First-principles data

Q: What does r²SCAN+rVV10 give for tetragonal BaMn2Bi2 (space group I4/mmm)?
A: The Pugh ratio (K/G) is 2.05, the longitudinal acoustic velocity is 2.95 km s⁻¹, the transverse sound velocity is 1.60 km s⁻¹, the mean sound speed is 1.79 km s⁻¹, the characteristic Debye temperature Θ is 172 K and the minimal lattice thermal conductivity (k_min) is 0.36 W/(m·K).
In experiments on it, the Debye temperature is 165 K (ThCr2Si2-type tetragonal, single crystal, calorimetric, relaxation calorimetry).

Q: What does DFT-r2SCAN give for MgAu4ZnAl2 (space group R-3m)?
A: The N(EF) including spin-orbit coupling is 0.24 per eV per atom.

Task: estimate the DFT-r2SCAN result for orthorhombic Sc2HfPd5 (space group Pbam).
Answer: mean Bader basin volume V_Bader of Sc 10.4 Å3, mean Bader basin volume V_Bader of Hf 13.1 Å3 and mean Bader basin volume V_Bader of Pd 20.4 Å3

Q: What does r²SCAN with spin–orbit coupling give for CaMgSi (space group P-62m)?
A: The valence-band spin splitting Δv is 0.00 meV and the spin-orbit-induced spin splitting in the conduction band is 0.00 meV.

Task: estimate the DFT-r2SCAN result for hexagonal NaMo3Se3 (space group P63/m).
Answer: atomic volume 21 Å³/atom

Q: What does DFT-r2SCAN give for tetragonal CsRbS (space group P4/nmm)?
A: The r2SCAN band gap without spin-orbit coupling is 2.40 eV.

Q: What does DFT-r2SCAN give for orthorhombic Co5Pt6Cu (space group Cmmm)?
A: The atomic volume is 13 Å³/atom.

Q: What does DFT-r2SCAN give for rhombohedral BiMg2ZrO6 (space group R3)?
A: The heat of formation is -2.6 eV atom⁻¹.